r²SCAN predicts that Na3LaO3 (Pm-3m) has a calculated bandgap of 1.35 eV.
In the lab, AgAlO2 (orthorhombic β, Pna21) shows a band gap of 2.95 eV. HSE gives 2H delafossite AgAlO2 a calculated bandgap of 2.88 eV.
Experimentally, GaAl2N3 (alloy, P63mc) has a band gap of 4.87 eV (film, optical transmittance and reflectance). G0W0 with spin-orbit coupling predicts that GaAl2N3 (Cmc2_1) has a calculated bandgap of 5.36 eV.
HSE gives LiMnIrH6 (F-43m) a calculated bandgap of 3.74 eV.
HSE predicts that NaAlH4 (I41/a) has a calculated bandgap of 5.78 eV.
HSE gives LiGeBO4 (I-4) a calculated bandgap of 6.79 eV.
r²SCAN+U predicts that Ruddlesden–Popper Sr3V2O7 has a calculated bandgap of 0.50 eV.
GW (G₀W₀@HSE06) predicts that ZnInAsTe (R3m) has a calculated bandgap of 1.31 eV.